[GGA-PBEsol] As4BaGa2MgSr in Cm, No. 8: volume = 24.1 Å³/atom
[r2SCAN meta-GGA] rubidium vanadium bromide RbVBr6 in F-43m, No. 216: volume = 35.0 Å³/atom
[r2SCAN meta-GGA] Al5As3InP3 in P3m1, No. 156, pressure: 3 GPa: volume = 21.7 Å³/atom
[HSE06 hybrid DFT] Be2Hg3Se4Te in R3m, No. 160: volume = 25.4 Å³/atom
[GGA-PBEsol] cadmium tin selenide CdSn4Se5 in I4/m, No. 87: volume = 25.5 Å³/atom
[MACE-MPA-0 (machine-learned potential)] CoNiSn in P-62m: volume = 14.2 Å³/atom [lab value: CoNiSn (P63/mmc): volume = 12.76 Å³/atom (diffraction)]
[GGA-PBEsol] Bi2Ga4InN3 in R3m, No. 160: volume = 18.2 Å³/atom
[r2SCAN meta-GGA] MgGeN2 (magnesium germanium nitride) in R-3m, No. 166: volume = 13.8 Å³/atom
[r2SCAN meta-GGA] C15 NbCo2 in Fd-3m: volume = 12.4 Å³/atom [lab value: volume = 12.95 Å³/atom (diffraction)]
[r2SCAN+D3(BJ)] Ga3SbSe2Te4 in Pm, No. 6: volume = 28.2 Å³/atom
[GGA-PBEsol] Pd6NiAg in P4/mmm, +0.5% uniaxial strain along [001]: volume = 14.3 Å³/atom
[rev-vdW-DF2] S2Se4Sn2Zr in Cm, No. 8: volume = 25.2 Å³/atom
[r2SCAN+rVV10] C5H3Cl2N in Fmm2, No. 42: volume = 13.3 Å³/atom
[r2SCAN meta-GGA] Al3As4In4P3 in R3m, No. 160: volume = 24.9 Å³/atom
[SCAN] anti-CdCl2-type cesium oxide: volume = 33.9 Å³/atom [lab value: volume = 33.10 Å³/atom (diffraction)]
[MACE-MPA-0 (machine-learned potential)] calcium copper oxide CaCu2O3 in Pmmn, No. 59: volume = 12.8 Å³/atom
[PET-MAD-S 1.6 (machine-learned potential)] zirconium germanide Zr3Ge4 in Cmcm, No. 63, -1% equibiaxial strain in (100): volume = 18.5 Å³/atom
[r2SCAN meta-GGA] UNi5 in F-43m, +2% biaxial strain in the (001) plane: volume = 12.7 Å³/atom
[GGA-PBEsol] MoWO6 in P4mm, -2.4% uniaxial strain along [110]: volume = 13.8 Å³/atom
[BEEF-vdW] intermetallic RhCuPt3 in I4mm, No. 107: volume = 15.1 Å³/atom
[GAM] potassium ytterbium bromide KYbBr3 in Pm-3m, No. 221: volume = 37.3 Å³/atom
[GGA-PBEsol] Ag2Ni5 in I4/mmm: volume = 12.2 Å³/atom
[EAM (force field)] intermetallic Co2NiCu in P2_1/m, No. 11, +1.5% strain applied along the [100] axis: volume = 11.3 Å³/atom
[r2SCAN meta-GGA] magnesium nickel silicide Mg2Ni2Si3 in C2/m, No. 12, -1% strain applied along the [100] axis: volume = 13.8 Å³/atom